Compound, Space group, Case, Method, Result, lab value
Ag2Ra, "P6/mmm, #191", "wavelength: 633, thickness: 10", "r2SCAN, for the best-conducting or the mean polarisation", energy of the lowest plasmon for the best-conducting or the mean polarisation 7.43 eV, -
CdGeP2 chalcopyrite, -, -, "r2SCAN with independent particles and r2SCAN's gap, at long wavelengths", long-wave birefringence by independent particles 0.017; long-wave refractive index by independent particles 3.34, "size of the birefringence = 0.0135 (at 2100 nm, optically positive, prism), refractive index = 3.15 (chalcopyrite, at 10600 nm)"